Calculated properties

SrCaY4O8 (Amm2)
functional: HSE06+BSE
refractive index at 589 nm including excitonic effects: 2.046

BiNbO4 (C2/c), +1.5% biaxial strain in the (010) plane
functional: HSE06+BSE
refractive index at 589 nm including excitonic effects: 2.620

Zn2Sb2O7 (C2/m)
functional: HSE06+BSE
refractive index at 589 nm including excitonic effects: 1.984

Yb2O2S (P-3m1), at 3 GPa
functional: HSE06+BSE
refractive index at 589 nm including excitonic effects: 2.328

CaY2O4 (Fd-3m), using the CaLa2O4 cell parameters
functional: HSE06+BSE
refractive index at 589 nm including excitonic effects: 1.988

GaBN2 (P3m1), under biaxial strain of -2% in the (0001) plane
functional: G0W0+BSE
refractive index at 589 nm including excitonic effects: 2.371

CaSe (P63/mmc)
functional: G0W0+BSE
refractive index at 589 nm including excitonic effects: 2.399
measured: CaSe (B1, Fm-3m): refractive index 2.274 (at 589 nm)

SrPbH2O2ClBr (P3m1)
functional: HSE06+BSE
refractive index at 589 nm including excitonic effects: 2.129

K2NiF4-type distrontium stannate (I4/mmm), uniaxially strained by -1% along [110]
functional: HSE06+BSE
refractive index at 589 nm including excitonic effects: 2.021

Zn2HfSiO6 (R3)
functional: HSE06+BSE
refractive index at 589 nm including excitonic effects: 1.991

zinc-blende magnesium telluride
functional: HSE06+BSE
refractive index at 589 nm including excitonic effects: 2.747

magnesium orthogermanate (Mg2GeO4) (Cmc2_1), using the Mg2SiO4 cell parameters
functional: HSE06+BSE
refractive index at 589 nm including excitonic effects: 1.862
measured: unstrained Mg2GeO4 (Fd-3m): refractive index 1.769 (powder, at 589 nm, grain immersion in white light)

Mg3CdO4 (Cmmm)
functional: HSE06+BSE
refractive index at 589 nm including excitonic effects: 1.940

thortveitite-type indium digermanate (C2/m), +4.5% [001]/[010] shear strain
functional: HSE06+BSE
refractive index at 589 nm including excitonic effects: 1.957

β-tellurium(IV) oxide (Pbca), at 8 gigapascals
functional: HSE06+BSE
refractive index at 589 nm including excitonic effects: 2.612
measured: TeO2 (tellurite, orthorhombic, Pbca) at ambient pressure: refractive index 2.18 (at 671 nm)

germanium(IV) selenide (GeSe2) (I-42d)
functional: G0W0+BSE
refractive index at 589 nm including excitonic effects: 2.696
measured: GeSe2 (phase not stated): refractive index 2.65 (at 589 nm, least principal value)

wurtzite-derived beryllium silicon nitride, under biaxial strain of +0.75% in the (001) plane
functional: HSE06+BSE
refractive index at 589 nm including excitonic effects: 2.148

Pb2Zr3O8 (C2/m), +1.5% (010) biaxial strain, out-of-plane dimension fixed
functional: HSE06+BSE
refractive index at 589 nm including excitonic effects: 2.285

C2H6Mg (P2_1/c)
functional: G0W0+BSE
refractive index at 589 nm including excitonic effects: 1.889

NaLaZr2O6 (Pmn2_1)
functional: HSE06+BSE
refractive index at 589 nm including excitonic effects: 2.212

C4H4Cl2 (P-1), at 1.5 GPa
functional: G0W0+BSE
refractive index at 589 nm including excitonic effects: 1.827

phenacite-type trigermanium tetranitride
functional: HSE06+BSE
refractive index at 589 nm including excitonic effects: 2.206
measured: Ge3N4 (Fd-3m): refractive index 2.4 (Brillouin scattering combined with laser ultrasonics)

Mg2SnSiN4 (I-42m), at 3 gigapascals
functional: HSE06+BSE
refractive index at 589 nm including excitonic effects: 2.298

SnO2 (C2/m)
functional: G0W0+BSE
refractive index at 589 nm including excitonic effects: 1.992
measured: SnO2 (P42/mnm): refractive index 2 (at 589 nm)